{"formula": "gamma-Sn3N4", "case": "geometry: r2SCAN", "xc": "HISS", "theoretical band gap [eV]": 2.43, "experimental value": "band gap 1.6 eV (γ, spinel, direct, approximate)"}
{"formula": "trirutile-type Ta2NiO6", "xc": "HSEsol", "theoretical band gap [eV]": 4.40}
{"formula": "LiAl(PO4)(OH)", "sg": "P-1", "xc": "RPBE", "theoretical band gap [eV]": 5.66}
{"formula": "VCsO3", "sg": "Pbcm", "case": "geometry: r2SCAN", "xc": "an optimally tuned hybrid with spin-orbit coupling", "theoretical band gap [eV]": 5.69, "experimental value": "optical gap 3.4 eV (approximate absorption edge)"}
{"formula": "fluorite ThO2", "xc": "PBE0", "theoretical band gap [eV]": 6.88, "experimental value": "band gap 5.4 eV (fluorite (cubic), single crystal, spectroscopic ellipsometry)"}
{"formula": "spinel Cr2MgO4", "xc": "r2SCAN+rVV10", "theoretical band gap [eV]": 2.78, "experimental value": "Cr2MgO4 (Fd-3m): band gap 2.98 eV (nanostructure)"}
{"formula": "rock-salt PbTe", "xc": "DFT-HSE06", "theoretical band gap [eV]": 1.19, "experimental value": "band gap 0.31 eV (direct)"}
{"formula": "rhombohedral TiF3", "xc": "PBE0", "theoretical band gap [eV]": 3.28}
{"formula": "cubic NiS2", "case": "geometry: r2SCAN", "xc": "G0W0@HSE06", "theoretical band gap [eV]": 2.30, "experimental value": "band gap 0.27 eV (vaesite, 300 K, approximate value)"}
{"formula": "SnGa4S7", "sg": "Pc", "xc": "B3LYP", "theoretical band gap [eV]": 3.36, "experimental value": "band gap 3.1 eV (monoclinic)"}
{"formula": "BiCdO2Cl", "sg": "P21/m", "xc": "HSEsol", "theoretical band gap [eV]": 4.10}
{"formula": "LaPdBi", "sg": "F-43m", "xc": "DFT (LDA)", "theoretical band gap [eV]": 0.32, "experimental value": "band gap 0.05 eV (polycrystal, thermal activation of resistivity above room temperature)"}
{"formula": "gamma-Ag2WO4", "sg": "Fd-3m", "xc": "revPBE+D3", "remark": "D3 may have made this false", "theoretical band gap [eV]": 1.75, "experimental value": "band gap 3.21 eV (powder, diffuse reflectance)"}
{"formula": "Fe2BP3O12", "sg": "P6_3/m", "case": "r2SCAN+U relaxed structure", "xc": "mBJ", "theoretical band gap [eV]": 3.29}
{"formula": "CuLa3GeSe7", "sg": "P6_3", "case": "after r2SCAN+rVV10 structural relaxation", "xc": "DD-RSH-CAM with spin-orbit coupling", "theoretical band gap [eV]": 2.31, "experimental value": "band gap 2.0 eV (hexagonal, approximate value)"}
{"formula": "EuK2SiSe5", "sg": "P2_1/c", "case": "after r2SCAN+rVV10 structural relaxation", "xc": "LC-ωPBE", "theoretical band gap [eV]": 6.91, "experimental value": "band gap 2.0 eV (monoclinic)"}
{"formula": "zinc-blende InAs", "sg": "F-43m", "xc": "HSEsol", "theoretical band gap [eV]": 0.41, "experimental value": "band gap 0.41 eV (0 K, zero-temperature Varshni value quoted from the literature)"}
{"formula": "CaB6", "sg": "Pm-3m", "xc": "DFT-HSE06", "theoretical band gap [eV]": 0.41, "experimental value": "band gap 1.15 eV (cubic hexaboride, single crystal, ARPES combined with RIXS and x-ray absorption)"}
{"formula": "VMoO5", "sg": "P4/n", "xc": "RPBE", "theoretical band gap [eV]": 0.95, "experimental value": "band gap 1.6 eV (photoacoustic spectroscopy)"}
{"formula": "Ag5SbS4", "sg": "Cmc2_1", "case": "geometry: r2SCAN", "xc": "HSE06 with spin-orbit coupling", "theoretical band gap [eV]": 1.53, "experimental value": "band gap 1.6 eV (stephanite)"}
{"formula": "pyrochlore Ti2Y2O7", "case": "geometry: r2SCAN", "xc": "DFT-HSE06", "theoretical band gap [eV]": 4.50}
{"formula": "jalpaite (CuAg3S2)", "case": "geometry: r2SCAN", "xc": "mBJ", "theoretical band gap [eV]": 1.01, "experimental value": "band gap 1.05 eV (tetragonal, 298 K, direct, approximate value)"}
{"formula": "CdCs2Ge3S8", "sg": "P2_12_12_1", "xc": "optB86b-vdW", "theoretical band gap [eV]": 2.16, "experimental value": "band gap 3.38 eV (orthorhombic)"}
{"formula": "DyAs", "sg": "Fm-3m", "xc": "vdW-DF3-opt2", "remark": "4f levels left out", "theoretical band gap [eV]": 0.00}
{"formula": "LuLa3Se6", "sg": "Pnnm", "xc": "HSEsol", "theoretical band gap [eV]": 0.87, "experimental value": "band gap 1.26 eV (powder, diffuse reflectance)"}
{"formula": "CsPbI2Br", "sg": "Pnma", "case": "on the r2SCAN+rVV10 structure", "xc": "G0W0@HSE06", "theoretical band gap [eV]": 3.30}
{"formula": "perovskite KZnF3", "sg": "Pm-3m", "xc": "HSEsol", "theoretical band gap [eV]": 6.27}
{"formula": "zircon (ZrSiO4)", "case": "geometry: r2SCAN", "xc": "DFT-HSE06", "theoretical band gap [eV]": 6.45, "experimental value": "band gap 6.5 eV (body-centred tetragonal, approximate)"}
{"formula": "γ-Si3N4", "case": "geometry: r2SCAN", "xc": "G0W0@r2SCAN", "theoretical band gap [eV]": 5.40, "experimental value": "band gap 5.05 eV (γ, spinel)"}
{"formula": "V2MnO4", "sg": "Fd-3m", "xc": "HSEsol", "theoretical band gap [eV]": 2.26}
{"formula": "CrLiGe2O6 pyroxene", "xc": "DFT-r2SCAN", "theoretical band gap [eV]": 2.71}
{"formula": "rock-salt LiCl", "sg": "Fm-3m", "xc": "DFT-HSE06", "theoretical band gap [eV]": 7.78, "experimental value": "band gap 9.4 eV"}